compound, symmetry, functional, result, experiment
NaB₁₅, Imma, SCAN, heat of formation -0.07 eV per atom, -
hardystonite (Ca₂ZnSi₂O₇), -, r²SCAN+rVV10, heat of formation -3.04 eV per atom, -
rhombohedral dibismuth triselenide, -, vdW-DF3-opt2, bulk modulus K 38 GPa, "bulk modulus 32.9 GPa (powder, equation-of-state fit)"
copper(II) oxysulfate, C2/m, rev-vdW-DF2, heat of formation -0.98 eV per atom, "formation enthalpy -223.8 kcal/mol (single crystal, 298 K)"